Formula & Space group & System & Method & Remark & Result & experimental value \\
\hline
Si2N2O (disilicon dinitride oxide) & Cmc21 & +3.6% shear strain between [100] and [001] & HSE06 & - & calculated smallest direct gap 6.598 eV; energy relative to the unstrained cell 3.101 meV/atom; shear stress 2.321 GPa & - \\
Ta2Pt2SiGe & Pm & - & HSE06 & - & formation energy -0.6 eV per atom & - \\
Ba6Re2N6O & R-3 & - & MS-PBEl & - & density of states within about 0.4 eV of the Fermi level 0.527 states/eV per atom; largest spin moment on one atom 0.000 μB & - \\
Ti2SnS3Se3 & P3m1 & - & HSE06 & doubtful & calculated smallest direct gap 0.538 eV & - \\
Au2Cu3 & R-3m & - & PBEsol & - & volume 14 Å³ per atom & - \\
SrLa2TiO6 & R-3 & on the lattice of SrLa2SnO6 & HSE06 & - & calculated smallest direct gap 4.761 eV; shear modulus (Hill average) 50.13 GPa; Young's modulus (Hill average) 123.8 GPa; elastic constant C11 178.3 GPa; elastic constant C12 59.15 GPa; elastic constant C13 18.34 GPa & - \\
BaSrIrMg & R3m & -1.2% biaxial strain in the (0001) plane & r2SCAN & - & density of states within about 0.2 eV of the Fermi level 0.756 states/eV per atom; energy relative to the unstrained cell 2.834 meV/atom; mean in-plane stress, positive in tension -0.979 GPa & - \\
BaMgZn5P2 & P4/mmm & - & HSE06 & - & calculated band gap 0.0 eV & - \\
SrLaF5 & C2/c & - & r2SCAN & - & mean distance from the La site to its 8 nearest neighbours 2.406 Å & - \\
orthorhombic SrCuO2 & - & +1% uniaxial strain along [010] & HSE06 & - & largest spin moment on one atom 0.716 μB; energy relative to the unstrained cell 0.537 meV/atom; uniaxial stress, positive in tension 1.246 GPa & - \\
Sr2CuPBi & P21/m & - & LDA & - & volume 28 Å³ per atom & - \\
Ru4Cu & Immm & -1.2% biaxial strain in the (001) plane & r2SCAN & - & longest distance from Ru to its first shell of neighbours 2.730 Å; strain normal to the (001) plane 0.931 % & - \\
C10H8I2N2Pt & C2/c & at 1.5 GPa & LDA & doubtful & hole mass (harmonic mean over directions) 2.489 m_e & - \\
C12H14Ru & P212121 & at 4.5 GPa & rVV10 & - & volume 7 Å³ per atom & C12H14Ru (P212121) at ambient pressure: volume 8.68 Å³/atom (100 K, diffraction) \\
C4H10N2O4 & Pccn & +1% biaxial strain in the (010) plane & rVV10 & - & energy relative to the unstrained cell 0.145 meV/atom; mean in-plane stress, positive in tension 0.276 GPa & - \\
MgIn2ZnSn2 & Ibam & - & SOGGA11 & doubtful: it includes the strain energy of another functional's geometry & formation energy -0.1 eV per atom & - \\
Hf2FeCu3Al2 & P3m1 & - & HISS & - & calculated band gap 0.0 eV & - \\
MgCdHg2Se4 & P3m1 & P3m1 order with 20% unlike pairs & HSE06 & - & volume 29 Å³ per atom & - \\
AsGaCl6 & R-3 & - & r2SCAN & - & formation energy -0.9 eV per atom & - \\
CBr4 (carbon tetrabromide) & I-42m & at 2 GPa & HSE06+D3 & - & calculated smallest direct gap 4.015 eV; hole mass (harmonic mean over directions) 1.182 m_e & - \\
TmMn2Ge2 & I4/mmm & - & r2SCAN & doubtful & volume 18 Å³ per atom & - \\
NaCuMnSe2 & Cm & +0.8% biaxial strain in the (001) plane & r2SCAN & - & longest distance from Cu to its first shell of neighbours 2.934 Å; strain normal to the (001) plane -0.568 % & - \\
HfTaCoSi2 & I-4m2 & - & PBEsol & - & density of states within about 0.2 eV of the Fermi level 0.687 states/eV per atom; spin polarisation near the Fermi level -5.74 %; largest spin moment on one atom 1.011 μB & - \\
HgZn2Te3 & Cm & Imm2 order & r2SCAN & - & energy relative to the Cc order 0.684 meV/atom & - \\
CoPd2Cu3Sn6 & P3m1 & - & r2SCAN & - & density 8.658 g/cm³; mean distance to the nearest neighbour 2.624 Å; lattice constant a 4.059 Å; lattice constant c 15.79 Å; mean distance from the Pd site to its 8 nearest neighbours 2.722 Å & - \\
NpSn3 & P4/mmm & - & PBEsol+SOC & - & net magnetic moment 0.0 μB per atom & - \\
PdRuF6 & R-3 & - & PBEsol & - & volume 13 Å³ per atom & - \\
La2Fe4AsPN2 & Amm2 & no spin & PBEsol & - & density of states within about 0.4 eV of the Fermi level 0.759 states/eV per atom; energy relative to the ferromagnetic start 0.12 meV per Fe atom & - \\
TaWCo3Ni3 & Amm2 & - & optB88-vdW & doubtful: it includes the strain energy of another functional's geometry & formation energy -0.2 eV per atom & - \\
Hf4MgN2Te & P-6m2 & - & r2SCAN & - & density 10.86 g/cm³; mean distance to the nearest neighbour 2.452 Å; lattice constant a 3.351 Å; lattice constant c 14.06 Å; mean distance from the Te site to its 6 nearest neighbours 2.902 Å & - \\
4H-tin disulfide & - & +2% uniaxial strain along [11-20], other dimensions held & rev-vdW-DF2 & - & median energy of the optical transitions 4.757 eV; energy relative to the unstrained cell 3.135 meV/atom; uniaxial stress, positive in tension 2.243 GPa & - \\
Rh5Al3 & Cmmm & - & HSE12s+SOC & - & density of states within about 0.2 eV of the Fermi level 0.330 states/eV per atom & - \\